First-principles data

Crystal	Space group	Case	Functional	Remark	Result	lab value
Si1 Ta6 W1	Pm3̄	-	HSE06	-	average volume per atom 17.2 Å3/atom	-
C₆H₆Br₂N₂O	P1̄	-	r2SCAN+D3(BJ)-ATM	-	E_f -0.25 eV atom⁻¹	-
Hf4TeSe3	C2	+1.6% biaxial strain in the (010) plane	PET-OMAD-S (machine-learned potential)	-	ΔE vs. the undeformed cell 7.044 meV per atom; ⟨σ_∥⟩ (tension positive) 3.479 GPa	-
Hg2 Mg4 Pd1	R3̄m	-	BEEF-vdW	without LO-TO splitting	highest-frequency Γ mode without LO–TO splitting 228 cm^-1	-
hexagonal EuCl₃	-	-	r²SCAN	-	calculated bandgap energy 0.00 eV	-
Mn3 Te8 V1	R3̄m	-	HSE06	-	calculated bandgap energy 0.00 eV	-
Hf1 O8 Si2 Sn1	I4̄m2	-	vdW-DF2	-	E_f -2.70 eV atom⁻¹	-
Hg4 Mg1 S8 Zn3	P3m1	-	LDA	-	calculated lowest direct band-gap energy E_dir 0.264 eV	-
Co2Ag3Ir3	Amm2	-	HSE03	-	DOS within ~0.2 eV of E_F 0.429 states/eV per atom; spin polarization near the Fermi level -35.94 %; maximum site-projected spin moment 2.337 μ_B	-
Nb3Al4	Immm	-	rMS-RPBEl	-	DOS within ~0.2 eV of E_F 0.524 states/eV per atom	-
Ba1 Ir1 O6 Pt1	P312	-0.5% biaxial strain in the (0001) plane	HSE06	-	lattice constant a 5.233 Å; c-axis lattice parameter 5.767 Å; density 7.534 g cm⁻³; mean nearest-neighbour (NN) spacing 2.023 Å; shortest center-to-vertex distance in the Pt coordination polyhedron 1.995 Å; d_max from Pt to its first coordination shell 1.995 Å	-
Br2 Cl2 Cs1 Lu1	R3m	at 0.5 GPa	r2SCAN+rVV10	-	direction-averaged hole mass m_h (harmonic mean) 2.213 m_e	-
S3 Sn1 Sr1	Pm3̄m	-	SCAN	doubtful: it includes the strain energy of another functional's geometry	E_f -0.99 eV atom⁻¹	-
Co8Fe4SnSi3	Pm-3m	-	r2SCAN-L	-	E_f -0.24 eV atom⁻¹	-
Bi2S2Te	I4/mmm	-	PBEsol	-	average volume per atom 26.8 Å3/atom	-
Cs2Cu2ZrTe4	C222	-	HSE06	-	lattice constant a 6.335 Å; lattice constant b 15.52 Å; c-axis lattice parameter 6.339 Å; density 5.299 g cm⁻³; mean nearest-neighbour (NN) spacing 2.975 Å; shortest center-to-vertex distance in the Zr coordination polyhedron 2.724 Å	-
C1 Co1 Mg1 Rh2	P4/mmm	-	SevenNet-l3i5 (machine-learned potential)	without LO-TO splitting	highest-frequency Γ mode without LO–TO splitting 487 cm^-1	-
Ag1 Br6 Ni1	C2/m	-	r2SCAN+D3(BJ)	-	average distance from the Ni site to its 6 nearest neighbors 2.414 Å	-
Al6 Cu1 Pt3 Ti2	Cmmm	-	r²SCAN	-	average volume per atom 14.6 Å3/atom	-
87R-SiC	-	-	MACE-MPA-0 (machine-learned potential)	-	average volume per atom 10.6 Å3/atom	volume 10.35 Å³/atom (diffraction)
Fe6 Ge6 U1	P6/mmm	-	PBEsol	-	compression modulus 162 GPa	-
Ca1 O6 Ru2 Sr1	P4/mmm	-	PBEsol+DMFT	-	largest persistent d-electron local moment in the paramagnet 1.054 μ_B; highest instantaneous on-site magnetic moment of the d electrons 1.777 μ_B; quasiparticle mass enhancement 2.251	-
Cr1 H6 Li3	C2/m	-	GAM	-	average volume per atom 9.0 Å3/atom	-
CaSiOSe2	P212121	-	r²SCAN	-	calculated bandgap energy 3.79 eV	-
Na1 O12 Sr4 Ta3	Im3̄m	-	HSE06	-	CBM effective mass 0.73 m_e	-
F6 Hg1 Zr1	P3̄1c	-	SevenNet-l3i5 (machine-learned potential)	-	VRH shear modulus G 10.26 GPa; isotropic Young's modulus in the Voigt–Reuss–Hill (VRH) scheme 22.86 GPa; C11 15.20 GPa; C12 0.90 GPa; C13 8.23 GPa; C33 39.89 GPa	-
Cr1 I6 Na3	P3̄1c	-	r²SCAN	-	softest optical mode frequency at q = 0 (negative if unstable) 20.16 cm^-1	-
C₇H₁₃Cl₂N	P2₁2₁2₁	at 2 GPa	r2SCAN+D3(BJ)	-	softest optical mode frequency at q = 0 (negative if unstable) 28.63 cm^-1	-
InAl6P7	R3m	-	r²SCAN	-	calculated bandgap energy 1.34 eV	-
Br6 K1 Tc1	R3̄	-	PET-OMat-S (machine-learned potential)	-	C11 11.19 GPa; C12 5.95 GPa; C13 5.81 GPa; C33 13.02 GPa; C44 2.32 GPa	-
C2H9N4O4Sb	Cc	-	HSE06+D3	-	CBM effective mass 1.72 m_e	-
C4O6	P21/c	-	r2SCAN+D3(BJ)	doubtful: it includes the strain energy of another functional's geometry	E_f -0.75 eV atom⁻¹	-